Computed values

| formula | space group | system | measured | functional | remark | computed minimum vertical band gap [eV] |
|---|---|---|---|---|---|---|
| PbS (lead sulfide) | - | sheet | - | HSE | - | 2.924 |
| SnZnSSe | - | sheet, -2% uniaxial strain in its plane, at right angles to a shortest lattice vector | - | GGA-PBEsol | - | 0.529 |
| Ga₃P₂N | Cmc2₁ | +2.4% uniaxial strain along [001], other dimensions held | - | HSE06@PBE | - | 2.352 |
| SnSi₂O₆ | C222 | - | - | HSE06@PBE | - | 5.208 |
| HfSiO4 | P-6m2 | - | - | optB88-vdW | - | 4.520 |
| Mg₂SnSiO₆ | R3 | +3% uniaxial strain along [0001] | - | DFT-LDA | - | 3.528 |
| ordered Hf₀.₂Zr₀.₈O₂ | I4/m | +0.5% biaxial strain in the (100) plane | - | DFT-LDA | - | 3.486 |
| NaSr2O6I | Fm-3m | - | - | HSE06@PBE | - | 4.422 |
| YNbO₄ (yttrium niobate) | I4̄m2 | at 12 GPa | YNbO4 (monoclinic fergusonite, C2/c) at ambient pressure: band gap 4.56 eV (powder, 300 K, diffuse reflectance) | DFT-LDA | - | 2.445 |
| LiBiHfTiO6 | F-43m | at 3 GPa | - | HSEsol | - | 2.459 |
| Al4PAs3 | Cm | -0.75% biaxial strain in the (001) plane | - | PBE0@PBE | - | 3.174 |
| LuYO₃ | P3m1 | on the lattice of LaYO3 | - | WC | - | 3.539 |
| PbBrI | R3m | +2.4% biaxial strain in the (0001) plane, other dimensions held | - | rev-vdW-DF2 | - | 2.365 |
| ordered K₀.₅Li₀.₅Se | P6₃/mmc | on the lattice of KLiS2 | - | HSE06@PBE | - | 2.110 |
| Al₂SnO₅ | Cmcm | +1.6% biaxial strain in the (001) plane | - | GGA-PBEsol | - | 3.284 |
| SrMgTe₂ | P4/mmm | - | - | GGA-PBEsol | doubtful: the gap is so narrow that the bands may be crossed or inverted | 0.464 |
| AgBO₂ (silver metaborate) | P2₁/c | - | - | HSE | - | 2.722 |
| AlB3N4 | P-6m2 | at 1.5 GPa | - | GW (G0W0 from PBE) | - | 3.948 |
| Pb₂HfZrO₆ | P4mm | +1.6% biaxial strain in the (110) plane | - | GGA-PBE | - | 2.480 |
| BaSrOSe | P4/mmm | at 2 GPa | - | vdW-DF-C09 | - | 1.745 |
| GeTiO₄ | F4̄3m | - | - | r²SCAN | - | 4.856 |
| cubic tungsten trioxide | - | +0.8% biaxial strain in the (001) plane | unstrained WO3 (P21/c): smallest direct gap 3.5 eV (direct optical gap, photoelectrochemical) | GW (G0W0 from LDA) | - | 2.309 |
| Ta₃NbN₄O₄ | Cm | -1% biaxial strain in the (100) plane | - | HSE06@PBE | - | 3.663 |
| SnGeSSe | Pm | +2.25% shear strain between [010] and [100] | - | HSE06@PBE | - | 1.328 |
| PbSnBr₂I₂ | R3m | - | - | GGA-PBE | - | 2.102 |
| ordered Hg₀.₅Zn₀.₅S | R3m | +1% biaxial strain in the (0001) plane | - | HSE06@PBE | - | 1.272 |
| ordered MoS₀.₅Se₁.₅ | P2/m | +4.5% shear strain between [010] and [001] | - | DFT-LDA | - | 1.208 |
| GaBP₂ | P6̄m2 | - | - | rSCAN | - | 0.877 |
| Li₈GeO₆ | R3̄ | - | - | HSE06@PBE | - | 5.956 |
| PbSiCS | - | sheet | - | HSE | - | 1.219 |
| SrHgPBr | Pmm2 | - | - | HSEsol | - | 1.612 |
| ordered Sn₀.₁₂₅Si₀.₈₇₅ | P4̄3m | +0.5% biaxial strain in the (001) plane | - | GW (G0W0 from PBE) | - | 0.601 |